Computed values

Compound, Space group, System, Method, Remark, Result, expt.
RbCrSe2O8, P-3m1, -, PBE+U, -, volume 17.8 Å³/atom, -
monoclinic Rb2MoO4, -, under uniaxial strain of +2.25% in the [100] direction, DFT (PBEsol), -, volume 20.0 Å³/atom, unstrained Rb2MoO4 (C2/m): volume = 20.24 Å³/atom (diffraction)
Sn2GeSiO6, R3, -, SCAN, doubtful: it includes the strain energy of another functional's geometry, formation energy per atom -2.03 eV atom⁻¹, -
PbTaAsO6, P312, -, MACE-MPA-0 (machine-learned potential), -, elastic constant C44 30.86 GPa; Voigt-Reuss-Hill Poisson ratio ν_VRH 0.301; polycrystalline longitudinal sound velocity 4.519 km/s; shear sound speed (polycrystalline) 2.409 km/s; θD^el 329.8 K, -